Computed values

We ran r2SCAN+rVV10 on AlSiS₃ [R3̄] (temperature: 300) and found that its lattice thermal conductivity along [001] at room temperature obtained by solving the BTE with r2SCAN force constants is 2.69 W m-1 K-1.

When ZnBe4Te5 [P3m1] (temperature: 300) is calculated with r2SCAN meta-GGA, the lattice thermal conductivity along [001] at room temperature obtained by solving the BTE with r2SCAN force constants is 13.96 W m-1 K-1 and the r2SCAN isotope effect P = (κ_pure − κ_nat)/κ_nat on the lattice thermal conductivity at room temperature is 23.3 %.

When CsScBr₄ [P2₁/c] (temperature: 300) is calculated with r2SCAN meta-GGA, the lattice thermal conductivity along [001] at room temperature obtained by solving the BTE with r2SCAN force constants is 0.17 W m-1 K-1.

We ran r2SCAN meta-GGA on Mg3Zn5O8 [Pmn21] (temperature: 300) and found that its lattice thermal conductivity along [001] at room temperature obtained by solving the BTE with r2SCAN force constants is 28.60 W m-1 K-1.

When scheelite zirconium orthogermanate (temperature: 300) is calculated with r2SCAN meta-GGA, the lattice thermal conductivity along [001] at room temperature obtained by solving the BTE with r2SCAN force constants is 9.53 W m-1 K-1.

When ZrRhAs [F4̄3m] (temperature: 300) is calculated with r2SCAN meta-GGA, the lattice thermal conductivity along [001] at room temperature obtained by solving the BTE with r2SCAN force constants is 23.16 W m-1 K-1.

We ran r2SCAN meta-GGA on ZrGe₂O₆ [P3̄1m] (temperature: 300) and found that its lattice thermal conductivity along [001] at room temperature obtained by solving the BTE with r2SCAN force constants is 15.94 W m-1 K-1 and its r2SCAN isotope effect P = (κ_pure − κ_nat)/κ_nat on the lattice thermal conductivity at room temperature is 2.5 %.

When ThRu4As10P2 [C2/m] (temperature: 300) is calculated with r2SCAN meta-GGA, the lattice thermal conductivity along [001] at room temperature obtained by solving the BTE with r2SCAN force constants is 5.37 W m-1 K-1.

We ran r2SCAN meta-GGA on AuInSnTe₄ [I4̄] (temperature: 300) and found that its lattice thermal conductivity along [001] at room temperature obtained by solving the BTE with r2SCAN force constants is 0.70 W m-1 K-1.

When Zn₃BeS₄ [P4̄3m] (temperature: 300) is calculated with r2SCAN meta-GGA, the lattice thermal conductivity along [001] at room temperature obtained by solving the BTE with r2SCAN force constants is 18.03 W m-1 K-1 and the r2SCAN isotope effect P = (κ_pure − κ_nat)/κ_nat on the lattice thermal conductivity at room temperature is 7.6 %.

When ScSb₃Te₆ [C2/m] (temperature: 300) is calculated with r2SCAN+rVV10, the lattice thermal conductivity along [001] at room temperature obtained by solving the BTE with r2SCAN force constants is 0.64 W m-1 K-1.

When ReRhSi₃ [Pbcn] (temperature: 300) is calculated with r2SCAN meta-GGA, the lattice thermal conductivity along [001] at room temperature obtained by solving the BTE with r2SCAN force constants is 7.01 W m-1 K-1.

We ran r2SCAN meta-GGA on ThPtSn [F4̄3m] (temperature: 300) and found that its lattice thermal conductivity along [001] at room temperature obtained by solving the BTE with r2SCAN force constants is 4.10 W m-1 K-1.

When MgGa₂Si₂As₄ [C2/m] (temperature: 300) is calculated with r2SCAN+rVV10, the lattice thermal conductivity along [001] at room temperature obtained by solving the BTE with r2SCAN force constants is 6.84 W m-1 K-1.

When Tm₃O₄F [C2/c] (temperature: 300) is calculated with r2SCAN meta-GGA, the lattice thermal conductivity along [001] at room temperature obtained by solving the BTE with r2SCAN force constants is 6.73 W m-1 K-1.

When Pd₃SnO₈ [C2/m] (temperature: 300) is calculated with r2SCAN meta-GGA, the lattice thermal conductivity along [001] at room temperature obtained by solving the BTE with r2SCAN force constants is 18.73 W m-1 K-1.

When ordered K₀.₅Na₀.₅GaBiSb₃ [Pmn2₁] (temperature: 300) is calculated with r2SCAN+rVV10, the lattice thermal conductivity along [001] at room temperature obtained by solving the BTE with r2SCAN force constants is 0.41 W m-1 K-1.

When zircon-type hafnium orthosilicate (temperature: 300) is calculated with r2SCAN meta-GGA, the lattice thermal conductivity along [001] at room temperature obtained by solving the BTE with r2SCAN force constants is 22.23 W m-1 K-1. As measured, it has a thermal conductivity of 13.3 W/(m K) (polycrystal, 97.6% dense, 303 K, laser flash and hot disk).

We ran r2SCAN meta-GGA on rhombohedral aluminum trifluoride (temperature: 300) and found that its lattice thermal conductivity along [001] at room temperature obtained by solving the BTE with r2SCAN force constants is 25.55 W m-1 K-1. As measured, AlF3 (phase not stated) has a thermal conductivity of 0.31 W/(m K) (cross-plane, 0.194-0.544 um film on sapphire).

We ran r2SCAN+rVV10 on MgBeSe₂ [Pna2₁] (temperature: 300) and found that its lattice thermal conductivity along [001] at room temperature obtained by solving the BTE with r2SCAN force constants is 14.56 W m-1 K-1 and its gain in phonon thermal conductivity at room temperature on removing isotope scattering (r2SCAN with a dispersion correction) is 8.6 %.

We ran r2SCAN meta-GGA on ordered Ta₀.₅Nb₁.₅O₃ [R3̄] (temperature: 300, grain: 50) and found that its lattice thermal conductivity along [001] at room temperature obtained by solving the BTE with r2SCAN force constants is 15.16 W m-1 K-1 and its fraction of bulk lattice thermal conductivity retained at a grain size of 50 nm at room temperature (r2SCAN) is 32 %.

When behierite (tantalum orthoborate) (temperature: 300) is calculated with r2SCAN meta-GGA, the lattice thermal conductivity along [001] at room temperature obtained by solving the BTE with r2SCAN force constants is 52.10 W m-1 K-1.

We ran r2SCAN meta-GGA on ordered Hf₀.₂₅Zr₀.₅Ti₀.₂₅O₂ [P1̄] (temperature: 300) and found that its lattice thermal conductivity along [001] at room temperature obtained by solving the BTE with r2SCAN force constants is 6.69 W m-1 K-1.

We ran r2SCAN+rVV10 on NbSe₂I₂ [C2/m] (temperature: 300) and found that its lattice thermal conductivity along [001] at room temperature obtained by solving the BTE with r2SCAN force constants is 0.98 W m-1 K-1.

We ran r2SCAN meta-GGA on HfSn(BO₃)₂ [P1̄] (temperature: 300) and found that its lattice thermal conductivity along [001] at room temperature obtained by solving the BTE with r2SCAN force constants is 1.43 W m-1 K-1.

We ran r2SCAN meta-GGA on AlGeP [P3m1] (temperature: 300) and found that its lattice thermal conductivity along [001] at room temperature obtained by solving the BTE with r2SCAN force constants is 29.94 W m-1 K-1 and its r2SCAN isotope effect P = (κ_pure − κ_nat)/κ_nat on the lattice thermal conductivity at room temperature is 8.0 %.

We ran r2SCAN meta-GGA on spinel MgRh₂O₄ (temperature: 300) and found that its lattice thermal conductivity along [001] at room temperature obtained by solving the BTE with r2SCAN force constants is 55.92 W m-1 K-1.

We ran r2SCAN meta-GGA on Be₃SeS₂ [Cmc2₁] (temperature: 300) and found that its lattice thermal conductivity along [001] at room temperature obtained by solving the BTE with r2SCAN force constants is 53.31 W m-1 K-1.

When BeAl₂SiN₄ [I4̄] (temperature: 300, grain: 20) is calculated with r2SCAN+rVV10, the lattice thermal conductivity along [001] at room temperature obtained by solving the BTE with r2SCAN force constants is 130.09 W m-1 K-1.

When Cs3YSb2 [Ibam] (temperature: 300) is calculated with r2SCAN meta-GGA, the lattice thermal conductivity along [001] at room temperature obtained by solving the BTE with r2SCAN force constants is 0.67 W m-1 K-1.

When YbMgB24C4 [Imm2] (temperature: 300) is calculated with r2SCAN meta-GGA, the lattice thermal conductivity along [001] at room temperature obtained by solving the BTE with r2SCAN force constants is 37.65 W m-1 K-1.

We ran r2SCAN meta-GGA on tetragonal LaVO4 [I41/amd] (temperature: 300) and found that its lattice thermal conductivity along [001] at room temperature obtained by solving the BTE with r2SCAN force constants is 10.08 W m-1 K-1.